rhombohedral Mg6CuO7 (space group R-3m, no. 166) was studied in MACE-MPA-0 (machine-learned potential), where its E_f equals -2.50 eV per atom.

Within PBE, monoclinic PbPtCo2O4 (space group P2/m, no. 10) is found to have an E_f of -0.81 eV per atom.

Ga3Al3As5Sb (space group P3m1) was studied in optB88-vdW, where its E_f equals -0.37 eV per atom.

Within r2SCAN, rhombohedral Ni3Cu3Sn2 (space group R-3m, no. 166) (remark: doubtful: it includes the strain energy of another functional's geometry) is found to have an E_f of -0.02 eV per atom.

Within PBEsol, orthorhombic BiSbSeTe2 (space group Imm2, no. 44) is found to have an E_f of -0.05 eV per atom.

monoclinic SbGa3P3As (space group Cm, no. 8) was studied in optB88-vdW, where its E_f equals -0.11 eV per atom.

monoclinic W3Ag (space group P2/m, no. 10) was studied in RPBE (remark: doubtful: it includes the strain energy of another functional's geometry), where its E_f equals 0.49 eV per atom.

hexagonal TaSiC2 (space group P63mc, no. 186) was studied in PBEsol, where its E_f equals 0.12 eV per atom.

tetragonal La2GaAlO6 (space group P4/mcc, no. 124) was studied in MACE-MPA-0 (machine-learned potential), where its E_f equals -3.14 eV per atom.

tetragonal ZrTaSi2 (space group P4/mmm, no. 123) was studied in r2SCAN, where its E_f equals -0.38 eV per atom.

trigonal gallium orthotantalate (space group P3121, no. 152) was studied in LDA, where its E_f equals -2.59 eV per atom.

Measurements on VPO5 (phase not stated) find a formation enthalpy of -1658.5 kJ/mol (298 K). Within PBE, αII-oxovanadium(V) phosphate (remark: doubtful: it includes the strain energy of another functional's geometry) is found to have an E_f of -2.15 eV per atom.

Within PBEsol, tetragonal Ga2AlC2 (space group I4/mmm, no. 139) is found to have an E_f of 0.79 eV per atom.

As measured, BaZrO3 (Pm-3m) has a formation enthalpy of -3.689 eV/atom (298 K, Barin's thermochemical tables). cubic BaZrO3 (space group Pm-3m) (started as R3m) was studied in PBE, where its E_f equals -3.28 eV per atom.

monoclinic CdMn5Te6 (space group C2/m, no. 12) was studied in MACE-MPA-0 (machine-learned potential) (remark: doubtful: it relaxed to a cell whose proportions differ from the given one's by over 8%), where its E_f equals -0.16 eV per atom.

Within SevenNet-l3i5 (machine-learned potential), Ba2SrTi3O9 (space group Cm) is found to have an E_f of -3.11 eV per atom.

CaSnS3 (space group P4mm) was studied in PBEsol, where its E_f equals -0.89 eV per atom.

Within rVV10, trigonal WReS2Se2 (space group P3m1, no. 156) (remark: doubtful: it includes the strain energy of another functional's geometry) is found to have an E_f of -0.39 eV per atom.

C15 HfV2 was studied in SevenNet-l3i5 (machine-learned potential), where its E_f equals 0.03 eV per atom.

Measurements on TeO2 (P43212) find a formation enthalpy of -321.7 kJ/mol (298 K). Within SevenNet-l3i5 (machine-learned potential), paratellurite (tellurium(IV) oxide) is found to have an E_f of -1.02 eV per atom.

Within PET-OMAD-S (machine-learned potential), orthorhombic Ti2WCN2 (space group Imm2, no. 44) is found to have an E_f of -1.17 eV per atom.

Within MS2, a sheet of GaSbSe3 is found to have an E_f of -0.33 eV per atom.

Within MACE-MPA-0 (machine-learned potential), tetragonal In2YAlN4 (space group I-4, no. 82) is found to have an E_f of -0.66 eV per atom.

Within r2SCAN, rhombohedral Ge4SnSe5 (space group R-3m, no. 166) (remark: doubtful: it includes the strain energy of another functional's geometry) is found to have an E_f of -0.18 eV per atom.